DFT results

formula	symmetry	functional	remark	magnetic moment per atom [μB per atom]	measured
FeCoPt2Ni4	C222	DFT-PBEsol	-	0.98	-
cubic Co$_4$Ti$_3$Mn	Im$\bar{3}$m	WC	-	0.80	-
cubic NbIrTiAl	F$\bar{4}$3m	HISS	not the ground state	0.75	-
Heusler Co$_2$FeSn	Fm$\bar{3}$m	DFT-PBEsol	-	1.39	Co2FeSn (Fm-3m): saturation moment per atom = 1.295 μB (film, 5 K, magnetometry)